{"formula": "Na₂BaAl₄Si₄O₁₆", "sg": "Iba2", "xc": "DFT (r2SCAN)", "field gradient Vzz (Na) [×10²¹ V/m²]": 1.01, "field gradient's asymmetry (Na)": 0.72, "quadrupole coupling size (Na) [MHz]": 2.55, "highest NQR line (Na) [MHz]": 1.38, "field gradient Vzz (Ba) [×10²¹ V/m²]": 6.06, "field gradient's asymmetry (Ba)": 0.23}
{"formula": "C17H19NO3", "sg": "P21", "xc": "r2SCAN+rVV10", "field gradient Vzz (N) [×10²¹ V/m²]": -3.41, "field gradient's asymmetry (N)": 0.85, "quadrupole coupling size (N) [MHz]": 1.68, "highest NQR line (N) [MHz]": 1.62}
{"formula": "BaGdAuSe₃", "sg": "Cmcm", "xc": "r2SCAN+rVV10", "field gradient Vzz (Ba) [×10²¹ V/m²]": 1.20, "field gradient's asymmetry (Ba)": 0.00, "quadrupole coupling size (Ba) [MHz]": 6.87, "highest NQR line (Ba) [MHz]": 3.43, "field gradient Vzz (Gd) [×10²¹ V/m²]": 5.24, "field gradient's asymmetry (Gd)": 0.49}
{"formula": "Zr3RhGa3Ge2", "sg": "P-62m", "xc": "DFT (r2SCAN)", "field gradient Vzz (Zr) [×10²¹ V/m²]": -2.44, "field gradient's asymmetry (Zr)": 0.58, "quadrupole coupling size (Zr) [MHz]": 10.4, "highest NQR line (Zr) [MHz]": 2.94, "field gradient Vzz (Rh) [×10²¹ V/m²]": 0.80, "field gradient's asymmetry (Rh)": 0.00}
{"formula": "K₃Sc₂InTe₆", "sg": "C2/m", "xc": "r2SCAN+rVV10", "field gradient Vzz (Sc) [×10²¹ V/m²]": -0.01, "field gradient's asymmetry (Sc)": 0.66, "quadrupole coupling size (Sc) [MHz]": 0.052, "highest NQR line (Sc) [MHz]": 0.011, "field gradient Vzz (In) [×10²¹ V/m²]": -0.75, "field gradient's asymmetry (In)": 0.12}
{"formula": "BiTeO₄F", "sg": "C2/m", "xc": "DFT (r2SCAN)", "field gradient Vzz (F) [×10²¹ V/m²]": 7.78, "field gradient's asymmetry (F)": 0.35}
{"formula": "CaMnSiO4(OH)", "sg": "P212121", "xc": "r2SCAN+U", "field gradient Vzz (Ca) [×10²¹ V/m²]": -3.18, "field gradient's asymmetry (Ca)": 0.55, "quadrupole coupling size (Ca) [MHz]": 3.14, "highest NQR line (Ca) [MHz]": 0.651, "field gradient Vzz (Mn) [×10²¹ V/m²]": 0.95, "field gradient's asymmetry (Mn)": 0.96}
{"formula": "BaCrO₄", "sg": "P2₁/c", "xc": "DFT (r2SCAN)", "field gradient Vzz (Ba) [×10²¹ V/m²]": 7.77, "field gradient's asymmetry (Ba)": 0.22, "quadrupole coupling size (Ba) [MHz]": 44.3, "highest NQR line (Ba) [MHz]": 22.3, "field gradient Vzz (Cr) [×10²¹ V/m²]": -1.51, "field gradient's asymmetry (Cr)": 0.79, "experiment": "BaCrO4 (Pnma): field gradient asymmetry = 0.16 (for Cr, at room temperature, by nuclear magnetic resonance, on a powder)"}
{"formula": "Au₅In₂Ge₂", "sg": "C2/m", "xc": "DFT (r2SCAN)", "field gradient Vzz (In) [×10²¹ V/m²]": -5.61, "field gradient's asymmetry (In)": 0.00, "quadrupole coupling size (In) [MHz]": 105, "highest NQR line (In) [MHz]": 17.5, "field gradient Vzz (Ge) [×10²¹ V/m²]": -1.68, "field gradient's asymmetry (Ge)": 0.82}
{"formula": "VZnSn4", "sg": "P4/mcc", "xc": "DFT (r2SCAN)", "field gradient Vzz (V) [×10²¹ V/m²]": -4.59, "field gradient's asymmetry (V)": 0.00, "quadrupole coupling size (V) [MHz]": 5.77, "highest NQR line (V) [MHz]": 1.24, "field gradient Vzz (Zn) [×10²¹ V/m²]": -0.42, "field gradient's asymmetry (Zn)": 0.00}
{"formula": "BaYIn₂", "sg": "P4/mmm", "xc": "DFT (r2SCAN)", "field gradient Vzz (Ba) [×10²¹ V/m²]": -8.07, "field gradient's asymmetry (Ba)": 0.00, "quadrupole coupling size (Ba) [MHz]": 46.0, "highest NQR line (Ba) [MHz]": 23.0, "field gradient Vzz (Y) [×10²¹ V/m²]": 6.01, "field gradient's asymmetry (Y)": 0.00}
{"formula": "TiCuGa", "sg": "Immm", "xc": "DFT (r2SCAN)", "field gradient Vzz (Ti) [×10²¹ V/m²]": -6.00, "field gradient's asymmetry (Ti)": 0.15, "quadrupole coupling size (Ti) [MHz]": 35.8, "highest NQR line (Ti) [MHz]": 7.66, "field gradient Vzz (Cu) [×10²¹ V/m²]": -2.12, "field gradient's asymmetry (Cu)": 0.99}